DFT results

With LDA, we obtain for SnNiPF (P4/mmm) (at 4 GPa) an average volume per atom of 15.2 Å^3/atom. With PBE, we obtain for cubic TiCaO3 (at 1.5 GPa) an effective mass of electrons of 0.54 m0. Calculations on monoclinic MnSiCO (Cm) ((001) biaxial strain, ε∥ = +1.5%, ε⊥ = 0) with PBE yield an average nearest-neighbour interatomic distance of 1.870 angstrom, a distance from oxygen to the closest atom in its first coordination shell of 1.770 angstrom and a longest O bond length in the first coordination shell of 1.770 angstrom. With PET-MAD-S 1.6 (machine-learned potential), we obtain for AgCsF3 perovskite an average volume per atom of 17.4 Å^3/atom. In experiments on it, the volume is 17.94 Å³/atom (diffraction).